[vdW-DF-cx] GaSe₂ in Pnnm, no. 58: crystallographic density D_x = 5.06 g/cm^3, energy above the convex hull of competing phases = 68 meV per atom
[r2SCAN] TaO(AsO₄) in Cc, no. 9: bulk modulus K = 68 GPa
[HSE06] Cd2AuGaTe4 in I-4: calculated lowest direct bandgap = 0.82 eV
[PBEsol] TiSnF6 in C2, (021) surface: surface energy = 0.18 J m-2
[HSE06] ZnBeS₂ in P-4m2, no. 115: cell volume per atom = 17.0 Å³ per atom
[r2SCAN] NdMnB₄ in Pbam, no. 55: cell volume per atom = 10.5 Å³ per atom
[r²SCAN+rVV10] NaBiSe₂ in Fd-3m, no. 227: formation enthalpy = -0.86 eV per atom
[HSE06] TlBa₂NbO₆ in Fm-3m, no. 225: calculated band gap = 3.82 eV
[r2SCAN] GdFeNi₂Cu₂(100) surface in Cmmm, no. 65: workfunction = 3.85 eV
[r²SCAN+U] Nb3V3O8 in P2/m, (001) surface: surface energy = 1.46 J m-2
[r²SCAN+U] Cu₃Pt₂O₅ in P4₂/m, no. 84: formation enthalpy = -0.74 eV per atom
[r²SCAN with independent particles and HSE06's gap] Hg₂MoO₄ in P2₁/c, no. 14: Abbe no. = 15.5, spread in the absorption edge across light polarizations = 0.33 eV, high-frequency dielectric constant ε_∞ in the independent-particle approximation = 4.50, photovoltaic efficiency limit for an absorber thickness of 500 nm = 1.1 %, α at λ = 589 nm = 0.00 per μm
[r2SCAN] LaMg₂NbN₄ in Pmn2₁, no. 31: formation enthalpy = -1.30 eV per atom
[r²SCAN+rVV10] BiAsO4 in C2/c: cell volume per atom = 11.2 Å³ per atom [experiment: BiAsO4 (P21/c): volume = 13.35 Å³/atom (diffraction)]
[vdW-DF-cx] YSbO3 in R-3: cell volume per atom = 17.8 Å³ per atom
[r2SCAN] La4Ti2W7O27 in P321: shear modulus G = 103 GPa, modulus of elasticity in tension = 268 GPa
[r2SCAN] ThBeB₃ in P4/mbm, no. 127: shear modulus G = 132 GPa, modulus of elasticity in tension = 310 GPa
[r2SCAN] Li₅Sn₂Bi in P4/nmm, no. 129: calculated band gap = 0.00 eV
[r²SCAN+rVV10] Sn₃S₄(100) surface in C2/m, no. 12 (remark: perhaps lowered by a distortion): surface energy = 0.26 J m-2
[r2SCAN] ScZrP₂ in P6₃/mmc, no. 194, spin-orbit: if heavy: ρ(300 K) for 8 nm × 8 nm wire (r2SCAN, SOC-corrected where applicable) = 63.0 μΩ-cm
[r²SCAN+rVV10] Sc₂RhTa₃O₆F₁₂ in P-3, no. 147: cell volume per atom = 13.6 Å³ per atom
[HSE06] InGa₅N₆ in Pmn2₁, no. 31: cell volume per atom = 12.0 Å³ per atom
[r2SCAN] Sc3SiS2 in Immm, (001) surface: workfunction = 3.30 eV
[harmonic phonons (r²SCAN+U, with PBEsol+U's Born charges)] La₂MnO₄ in P4₂/ncm, no. 138, element: O: RMS displacement of O along one axis at 0 K (r2SCAN+U) = 0.0667 angstrom, RMS displacement of O along one axis at 298 K (r2SCAN+U) = 0.115 angstrom
[r2SCAN] Ta₂VRe₂ in Cmcm, no. 63: net spin moment = 0.00 μ_B/atom
[linear response in r²SCAN] Mg3Ti2AlB12 in P6mm, spin-orbit: if heavy: electron-phonon coupling constant λ = 0.39
[G0W0@r²SCAN] Cu₃AsS₂ in Imm2, no. 44: hot-electron lifetime at 2 eV (G0W0) = 6.8 fs, hot-electron inelastic mean free path at 2 eV calculated with G0W0 = 4.3 nm, hot-electron inelastic mean free path at 5 eV calculated with G0W0 = 2.1 nm, τ_h at 2 eV (G₀W₀) = 2.5 fs, hot-hole inelastic mean free path λ_h at 2 eV from one-shot GW = 0.4 nm
[Meep, on r²SCAN+rVV10] TaAlB4 in P6/mmm: photomask dense-line image contrast = 98.5 %, reticle-induced offset in best focus between two pitches = 6.1 nm
[HSE06] Al₂CO in I-42d, no. 122: net spin moment = 0.00 μ_B/atom
[Boltzmann transport at a constant relaxation time (r²SCAN's bands fitted to HSE06's, with spin-orbit coupling)] GeSbSe in Pnna, no. 52, temperature: 600, bands: hse06, doping: 19: Seebeck coefficient at 600 K and an electron concentration of 10¹⁹ cm⁻³ in the constant relaxation time approximation = -375 μV/K, m*_cond (10¹⁹ electrons/cm³, 600 K) = 0.40 mₑ, electron Fermi-surface complexity factor (carrier density 10¹⁹ cm⁻³, T = 600 K) = 3.5, peak thermoelectric power factor (PF) for electrons at 600 K with a constant relaxation time of 10 fs = 26.5 μW/(cm K²), (S²σ)_max for electron doping along the highest-PF axis (CRTA, τ = 10 fs, T = 600 K) = 33.4 μW/(cm K²), n-type power factor anisotropy at 600 K (best-axis peak over worst-axis value at the same doping) = 2.1
[r²SCANh] beta-Zn₃(PO₄)₂: calculated lowest direct bandgap = 5.04 eV, crystallographic density D_x = 4.40 g/cm^3 [experiment: Zn3(PO4)2 (monoclinic, C2/c): density = 3.83 g/cm³]
[Boltzmann equation in PET-MAD, on a structure that the potential relaxed and DFT didn't, with K's mass set to 85.5] KYHf₂N₄ in R-3m, no. 166, temperature: 300, mass of: K, mass: 85.5: average lattice thermal conductivity at room temperature from the Boltzmann transport equation (machine-learned potential, mass of one element changed) = 9.02 W m-1 K-1, maximum directional κ_lat at room temperature from the phonon BTE with an ML potential and an artificial mass for one element = 11.84 W m-1 K-1, smallest principal value of the MLIP-based BTE lattice thermal conductivity tensor at room temperature with the mass of one element artificially altered = 3.37 W m-1 K-1, κ_L,max/κ_L,min at room temperature with the mass of one element altered (MLIP, BTE) = 3.51, directionally averaged lattice thermal conductivity of the isotopically pure crystal at room temperature from the Boltzmann transport equation using a machine-learned interatomic potential, with a modified mass for one element = 9.19 W m-1 K-1, mean frequency-normalised phonon broadening at room temperature from Boltzmann transport using an ML force field with one element's atomic mass artificially changed = 1.48 %